- cubic boron monophosphide, at a pressure of 8 GPa: DFT (PBEsol) lattice parameter a 4.456 Å, density 3.137 g/cm^3, average nearest-neighbour interatomic distance 1.929 Å, shortest P–X distance (X in the first shell) 1.929 Å, d_max from P to its first coordination shell 1.929 Å, relative change in volume ΔV/V0 -4.265 % [experiment: BP (sphalerite, F-43m) at ambient pressure: density 2.97 g/cm³ (theoretical (X-ray) density); BP (zincblende, F-43m) at ambient pressure: a = 4.54 Å (298 K)]
- marcasite-type FeSe2 in Pnnm, -1.2% biaxial strain in the (100) plane: DFT (PBEsol) lattice parameter a 4.763 Å, lattice parameter b 5.626 Å, c lattice constant 3.506 Å, density 7.557 g/cm^3, average nearest-neighbour interatomic distance 2.312 Å, shortest Fe–X distance (X in the first shell) 2.312 Å [experiment: FeSe2 (Pnnm): a = 4.8, b = 5.782, c = 3.583 Å (diffraction, on the paper's own axes); unstrained FeSe2 (ferroselite, Pnnm): density 7.134 g/cm³ (298 K, X-ray cell volume)]
- trigonal CaZn₂P₂ in P3̄m1: DFT (PBEsol) lattice parameter a 3.986 Å, c lattice constant 6.735 Å, density 4.172 g/cm^3, average nearest-neighbour interatomic distance 2.506 Å, shortest Ca–X distance (X in the first shell) 2.899 Å, d_max from Ca to its first coordination shell 2.899 Å [experiment: a = 4.038, c = 6.836 Å (CaAl2Si2 type, X-ray diffraction)]
- hexagonal molybdenum monophosphide in P6̄m2: DFT (PBEsol) lattice parameter a 3.209 Å, c lattice constant 3.173 Å, density 7.447 g/cm^3, average nearest-neighbour interatomic distance 2.439 Å [experiment: a = 3.23, c = 3.2 Å (WC type), density 7.34 g/cm³ (hexagonal, 298 K)]
- rhombohedral elemental antimony, at a pressure of 0.5 GPa: DFT (PBEsol) lattice parameter a 4.312 Å, c lattice constant 11.00 Å, density 6.846 g/cm^3, average nearest-neighbour interatomic distance 2.921 Å, shortest Sb–X distance (X in the first shell) 2.921 Å, d_max from Sb to its first coordination shell 2.921 Å [experiment: Sb (R-3m) at ambient pressure: density 6.69 g/cm³ (300 K); Sb (arsenic structure, R-3m) at ambient pressure: a = 4.31, c = 11.279 Å (299 K, X-ray diffraction)]
- rhombohedral sodium yttrium sulfide in R3̄m: DFT (PBEsol) lattice parameter a 3.934 Å, c lattice constant 19.75 Å, density 3.312 g/cm^3, average nearest-neighbour interatomic distance 2.765 Å, shortest Y–X distance (X in the first shell) 2.722 Å, d_max from Y to its first coordination shell 2.722 Å [experiment: a = 3.96 Å (X-ray diffraction)]
- hexagonal MgMoN₂ in P6₃/mmc, at a pressure of 12 GPa: DFT (PBEsol) lattice parameter a 2.862 Å, c lattice constant 10.34 Å, density 6.715 g/cm^3, average nearest-neighbour interatomic distance 2.092 Å, shortest Mg–X distance (X in the first shell) 2.108 Å, d_max from Mg to its first coordination shell 2.108 Å [experiment: MgMoN2 (P63/mmc) at ambient pressure: a = 2.924 Å (powder XRD)]
- delafossite silver indium oxide in R3̄m, +1.5% biaxial strain parallel to (0001): DFT (PBEsol) lattice parameter a 3.324 Å, c lattice constant 18.67 Å, density 7.101 g/cm^3, average nearest-neighbour interatomic distance 2.095 Å, shortest O–X distance (X in the first shell) 2.064 Å, d_max from O to its first coordination shell 2.187 Å [experiment: unstrained AgInO2 (3-layer polytype, R-3m): a = 3.276, c = 18.875 Å (powder X-ray diffraction)]